At the revTPSS level, L21 Ru2MnSi shows a spin moment of Mn of 2.92 μB.
According to LAK, Mn2ZnAs2 (P-3m1) has a spin moment of Mn of 4.22 μB.
According to MS2, ScMn2 Laves phase has a spin moment of Mn of 2.64 μB.
According to LAK, MnNi (P4/mmm) has a spin moment of Mn of 3.90 μB and a spin moment of Ni of 1.19 μB. In the lab, MnNi (tetragonal, P4/mmm) shows an ordered moment of 4 μB (for Mn, 0 K).
According to LDA, L21 Ru2MnGa has a spin moment of Mn of 2.36 μB.
At the vdW-DF2 level, AlB2-type manganese diboride shows a spin moment of Mn of 2.32 μB. Measurements on it find an ordered moment of 2.6 μB (powder, for Mn, neutron diffraction).
According to PBE+D3, BaMnO3 (P63mc) has a spin moment of Mn of 2.18 μB. In experiments on BaMnO3 (hexagonal, P63/mmc), the ordered moment is 3 μB (for Mn, 1.8 K).
According to r2SCAN0, holmium manganite (P63cm) (remark: 4f moments left out) has a spin moment of Mn of 3.28 μB. Experiment gives it an ordered moment of 3.1 μB (for Mn, roughly, at 2 K, by neutron diffraction, on a powder).